Task: estimate the r²SCAN+U result for orthorhombic vanadium(III) orthophosphate (Cmcm).
Answer: highest phonon frequency 1166 cm-1, highest longitudinal phonon frequency at gamma 1165 cm-1, mean phonon frequency 510 cm-1, Debye temperature of the mean phonon frequency 977 K, widest phonon gap 162 cm-1 and zero point energy 94.8 meV/atom

Q: What does r2SCAN meta-GGA give for trigonal Cs3 Gd1 O6 Sb2 (P-3m1)?
A: The highest phonon frequency is 749 cm-1, the mean phonon frequency is 233 cm-1, the Debye temperature of the mean phonon frequency is 448 K, the widest phonon gap is 235 cm-1, the zero point energy is 43.4 meV/atom and the isochoric specific heat at 298 K is 0.290 J/(g K).

Task: estimate the r²SCAN+U result for orthorhombic Fe1 Ga1 Mg1 O4 (Imma).
Answer: highest phonon frequency 700 cm-1, mean phonon frequency 381 cm-1, Debye temperature of the mean phonon frequency 730 K, widest phonon gap 0 cm-1, zero point energy 70.8 meV/atom and isochoric specific heat at 298 K 0.610 J/(g K)

Q: What does r²SCAN+U give for rhombohedral Co1 F6 Zn1 (R-3)?
A: The highest phonon frequency is 690 cm-1, the highest longitudinal phonon frequency at gamma is 681 cm-1, the mean phonon frequency is 317 cm-1, the Debye temperature of the mean phonon frequency is 608 K, the widest phonon gap is 57 cm-1 and the zero point energy is 58.9 meV/atom.

Q: What does r²SCAN+U give for monoclinic Mg1 Ni1 O7 P2 (C2)?
A: The highest phonon frequency is 1234 cm-1, the highest longitudinal phonon frequency at gamma is 1233 cm-1, the mean phonon frequency is 501 cm-1, the Debye temperature of the mean phonon frequency is 961 K, the widest phonon gap is 200 cm-1 and the zero point energy is 93.2 meV/atom.

Q: What does r²SCAN+U give for orthorhombic cobalt(II) orthosilicate (Pnma)?
A: The highest phonon frequency is 1019 cm-1, the highest longitudinal phonon frequency at gamma is 1019 cm-1, the mean phonon frequency is 419 cm-1, the Debye temperature of the mean phonon frequency is 803 K, the widest phonon gap is 217 cm-1 and the zero point energy is 77.8 meV/atom.
When it is measured, the Debye temperature is 548 K (single crystal, from elastic constants, mean sound speed from measured single-crystal elastic constants).

Task: estimate the r2SCAN meta-GGA result for monoclinic Ba2 F7 Y1 (P21/c).
Answer: highest phonon frequency 454 cm-1, highest longitudinal phonon frequency at gamma 454 cm-1, mean phonon frequency 215 cm-1, Debye temperature of the mean phonon frequency 412 K, widest phonon gap 0 cm-1 and zero point energy 39.9 meV/atom

Q: What does r2SCAN meta-GGA give for hexagonal P1 Pt1 Y1 (P-6m2)?
A: The highest phonon frequency is 377 cm-1, the mean phonon frequency is 169 cm-1, the Debye temperature of the mean phonon frequency is 324 K, the widest phonon gap is 102 cm-1, the zero point energy is 31.4 meV/atom and the isochoric specific heat at 298 K is 0.221 J/(g K).

Task: estimate the r2SCAN meta-GGA result for rock-salt lithium chloride (Fm-3m).
Answer: highest phonon frequency 403 cm-1, highest longitudinal phonon frequency at gamma 400 cm-1, mean phonon frequency 195 cm-1, Debye temperature of the mean phonon frequency 375 K, widest phonon gap 0 cm-1 and zero point energy 36.3 meV/atom
Experiment gives it a zone-centre LO phonon of 398 cm⁻¹ (derived from TO frequency and measured dielectric constants, Lyddane-Sachs-Teller relation) and a Debye temperature of 422 K.

Task: estimate the r2SCAN meta-GGA result for hexagonal Mo1 Ni1 P2 (P63/mmc).
Answer: highest phonon frequency 422 cm-1, mean phonon frequency 268 cm-1, Debye temperature of the mean phonon frequency 514 K, widest phonon gap 55 cm-1, zero point energy 49.8 meV/atom and isochoric specific heat at 298 K 0.396 J/(g K)

Task: estimate the r2SCAN meta-GGA result for H-neodymium borate.
Answer: highest phonon frequency 1448 cm-1, highest longitudinal phonon frequency at gamma 1448 cm-1, mean phonon frequency 494 cm-1, Debye temperature of the mean phonon frequency 948 K, widest phonon gap 215 cm-1 and zero point energy 91.9 meV/atom

Task: estimate the r2SCAN meta-GGA result for orthorhombic O3 Sn1 Tl2 (Pnma).
Answer: highest phonon frequency 581 cm-1, mean phonon frequency 246 cm-1, Debye temperature of the mean phonon frequency 472 K, widest phonon gap 6 cm-1, zero point energy 45.8 meV/atom and isochoric specific heat at 298 K 0.223 J/(g K)

Task: estimate the r²SCAN+rVV10 result for Bi2MgTe4 (R-3m).
Answer: highest phonon frequency 237 cm-1, highest longitudinal phonon frequency at gamma 237 cm-1, mean phonon frequency 97 cm-1, Debye temperature of the mean phonon frequency 186 K, widest phonon gap 8 cm-1 and zero point energy 18.0 meV/atom

Q: What does r2SCAN meta-GGA give for azurite Cu3(CO3)2(OH)2?
A: The highest phonon frequency is 3616 cm-1, the highest longitudinal phonon frequency at gamma is 3616 cm-1, the mean phonon frequency is 677 cm-1, the Debye temperature of the mean phonon frequency is 1299 K, the widest phonon gap is 2021 cm-1 and the zero point energy is 126.0 meV/atom.

Task: estimate the r2SCAN meta-GGA result for half-Heusler ErAuPb (remark: may be too low, without LO-TO splitting).
Answer: highest phonon frequency 137 cm-1

Task: estimate the r²SCAN+rVV10 result for CsNaSe (P4/nmm).
Answer: highest phonon frequency 215 cm-1, highest longitudinal phonon frequency at gamma 215 cm-1, mean phonon frequency 107 cm-1, Debye temperature of the mean phonon frequency 205 K, widest phonon gap 11 cm-1 and zero point energy 19.9 meV/atom

Task: estimate the r2SCAN meta-GGA result for monoclinic Ca2 La1 Nb1 O6 (Pc).
Answer: highest phonon frequency 738 cm-1, highest longitudinal phonon frequency at gamma 735 cm-1, mean phonon frequency 314 cm-1, Debye temperature of the mean phonon frequency 602 K, widest phonon gap 44 cm-1 and zero point energy 58.3 meV/atom

Q: What does r2SCAN meta-GGA give for orthorhombic Al1 Cu1 Hf1 S4 (Imma)?
A: The highest phonon frequency is 419 cm-1, the highest longitudinal phonon frequency at gamma is 417 cm-1, the mean phonon frequency is 222 cm-1, the Debye temperature of the mean phonon frequency is 425 K, the widest phonon gap is 0 cm-1 and the zero point energy is 41.2 meV/atom.

Q: What does r²SCAN+rVV10 give for NbS2Br2 (P-1)?
A: The highest phonon frequency is 595 cm-1, the mean phonon frequency is 212 cm-1, the Debye temperature of the mean phonon frequency is 406 K, the widest phonon gap is 222 cm-1, the zero point energy is 39.4 meV/atom and the isochoric specific heat at 298 K is 0.353 J/(g K).

Task: estimate the r²SCAN+rVV10 result for Bi2SeS2 (R-3m).
Answer: highest phonon frequency 259 cm-1, mean phonon frequency 131 cm-1, Debye temperature of the mean phonon frequency 251 K, widest phonon gap 0 cm-1, zero point energy 24.4 meV/atom and isochoric specific heat at 298 K 0.213 J/(g K)

Task: estimate the r2SCAN meta-GGA result for orthorhombic yttrium sulfide fluoride (Pnma).
Answer: highest phonon frequency 477 cm-1, mean phonon frequency 226 cm-1, Debye temperature of the mean phonon frequency 433 K, widest phonon gap 0 cm-1, zero point energy 41.9 meV/atom and isochoric specific heat at 298 K 0.477 J/(g K)

Task: estimate the r²SCAN+rVV10 result for yttrium hypocarbide electride (R-3m).
Answer: highest phonon frequency 512 cm-1, mean phonon frequency 233 cm-1, Debye temperature of the mean phonon frequency 447 K, widest phonon gap 108 cm-1, zero point energy 43.3 meV/atom and isochoric specific heat at 298 K 0.348 J/(g K)

Task: estimate the r2SCAN meta-GGA result for monoclinic Au1 O2 Sr1 (C2/m).
Answer: highest phonon frequency 642 cm-1, highest longitudinal phonon frequency at gamma 642 cm-1, mean phonon frequency 262 cm-1, Debye temperature of the mean phonon frequency 502 K, widest phonon gap 22 cm-1 and zero point energy 48.7 meV/atom

Task: estimate the r²SCAN+U+rVV10 result for tetragonal Br5 Cs3 Fe1 (I4/mcm).
Answer: highest phonon frequency 259 cm-1, highest longitudinal phonon frequency at gamma 258 cm-1, mean phonon frequency 83 cm-1, Debye temperature of the mean phonon frequency 159 K, widest phonon gap 71 cm-1 and zero point energy 15.4 meV/atom